First-principles data

lutetium niobate (LuNbO4) (No. 141), under 6 GPa
functional: DFT-PBEsol
lowest ω_opt(Γ) (< 0 if imaginary): 10.19 1/cm
direction-averaged optical dielectric constant: 4.285
orientationally averaged refractive index in the long-wavelength limit: 2.070
birefringence (ne − no): 0.157

InAl7N5AsP2 (Pm), +2% uniaxial strain along [010]
functional: SOGGA11
lowest ω_opt(Γ) (< 0 if imaginary): 70.24 1/cm

α-PbO2-type magnesium fluoride
functional: r2SCANh
calculated energy gap: 9.39 eV
observed: MgF2 (P42/mnm): band gap = 12.4 eV (reflectance)

Zr3S5Te (P3m1), -1.5% uniaxial strain along [11-20]
functional: BEEF-vdW
cell volume per atom: 25.8 Å³ per atom

La2Ir3Ge (R-3m)
functional: DFT-PBEsol
remark: without LO-TO splitting
highest-frequency Γ mode without LO–TO splitting: 229 1/cm

Ge2Sn5Si (No. 35), (001) in-plane biaxial strain of -3%
functional: MS2
DOS near EF (about ±0.2 eV): 0.080 states/eV per atom

RuPdGa2 (No. 225)
functional: DFT-HSE06
compression modulus: 194 GPa

CsMgAuTe2 (No. 67)
functional: DFT-r2SCAN
remark: doubtful
harmonic mean of the directional hole effective masses: 0.684 m₀